{"compound": "monoclinic RbInO (rubidium indium oxide)", "space_group": "C2/m, no. 12", "method": "HSE06 hybrid DFT", "computed E_gap [eV]": 1.2}
{"compound": "TiAl3-type TaPd3 (001) surface", "method": "r2SCAN meta-GGA", "E_surf [J/m2]": 2.1}
{"compound": "cubic Hf15SnO32 (hafnium tin oxide)", "space_group": "Im-3m, no. 229", "method": "r2SCAN meta-GGA", "E_form [eV atom⁻¹]": -3.6}
{"compound": "orthorhombic Mg56SnSi7N48", "space_group": "F222, no. 22", "method": "HSE06 hybrid DFT", "computed band-gap energy (incl. SOC) [eV]": 2.72}
{"compound": "double perovskite Ca2FeMoO6", "method": "HSE06 hybrid DFT", "computed E_gap [eV]": 0.0}
{"compound": "Heusler Ni2ZrIn", "method": "r2SCAN meta-GGA", "bulk modulus [GPa]": 154}
{"compound": "orthorhombic CuMnVO4 (copper manganese vanadium oxide)", "space_group": "Cmcm, no. 63", "system": "(010) facet", "method": "r2SCAN meta-GGA", "E_surf [J/m2]": 0.5}
{"compound": "tetragonal ScAsS", "space_group": "P4/nmm, no. 129", "system": "neutral S-site vacancy (V_S)", "method": "r2SCAN+rVV10", "net moment change per monovacancy (ΔM_vac) [μB]": 0.00}
{"compound": "NaPd2Ag", "space_group": "I4/mmm", "method": "r2SCAN meta-GGA", "G [GPa]": 36, "Young's modulus E [GPa]": 95}
{"compound": "tetragonal CrBe7Sn8Sb16 (chromium beryllium tin antimonide)", "space_group": "I-4, no. 82", "method": "r2SCAN meta-GGA", "volume per atom [Å³/atom]": 29}
{"compound": "Sc2Ge", "space_group": "Pnma", "system": "(210) surface", "method": "r2SCAN+rVV10", "E_surf [J/m2]": 1.5}
{"compound": "BaAu2Zn3", "space_group": "C2/m", "system": "(201) surface", "method": "r2SCAN meta-GGA", "E_vac − EF [eV]": 2.8}
{"compound": "CsCl-type MgRh", "lab value": "volume = 14.88 Å³/atom (diffraction)", "method": "r2SCAN meta-GGA", "volume per atom [Å³/atom]": 15}
{"compound": "orthorhombic intermetallic K3Tl3Bi2 (010) surface", "space_group": "Cmcm, no. 63", "method": "r2SCAN meta-GGA", "remark": "on (010), next to Tl", "dissociative chemisorption energy of H2 with fragments on neighbouring sites at the r²SCAN level [eV]": 0.68}
{"compound": "CaCrTeO6", "space_group": "P-31c", "method": "r2SCAN+rVV10", "volume per atom [Å³/atom]": 12}
{"compound": "hexagonal titanium diberyllide", "space_group": "P6/mmm, no. 191", "method": "r2SCAN+rVV10", "E_form [eV atom⁻¹]": -0.2}
{"compound": "kesterite Cu2ZnSiTe4", "method": "r2SCAN+rVV10", "magnetic moment [Bohr magnetons per atom]": 0.0}
{"compound": "monoclinic intermetallic Cu5Au7 (20-1) surface", "space_group": "C2/m, no. 12", "method": "r2SCAN meta-GGA", "remark": "perhaps lowered by a distortion", "E_surf [J/m2]": 1.1}
{"compound": "rhombohedral CuCSeO3F3", "space_group": "R-3, no. 148", "method": "HSE06 hybrid DFT", "computed direct gap Eg^dir [eV]": 1.45, "computed band-gap energy (incl. SOC) [eV]": 1.26}
{"compound": "tetragonal Mg16Sn15GeP32", "space_group": "I-4, no. 82", "method": "r2SCANh", "magnetic moment [Bohr magnetons per atom]": 0.0}
{"compound": "orthorhombic intermetallic Pd2Sn", "space_group": "Pnma, no. 62", "system": "spin polarization neglected", "lab value": "Pd2Sn (C37, Pnma): band gap = 0 eV (a metal, no gap)", "method": "r2SCAN meta-GGA", "computed E_gap [eV]": 0.0}
{"compound": "Bi3SbTe6", "space_group": "R-3m", "method": "r2SCAN+rVV10", "volume per atom [Å³/atom]": 35}
{"compound": "orthorhombic intermetallic Sr4NiZn3", "space_group": "Pmm2, no. 25", "method": "r2SCAN+rVV10", "G [GPa]": 12, "Young's modulus E [GPa]": 33}
{"compound": "ilmenite-type MgMnO3", "lab value": "ordered moment = 2.527 μB (for Mn, 3 K, powder neutron diffraction)", "method": "r2SCAN+U+rVV10", "maximum local magnetic moment [μB]": 2.62, "Js [T]": 0.73, "ferromagnetic stabilization energy relative to the lowest competing magnetic order [meV per magnetic atom]": 2}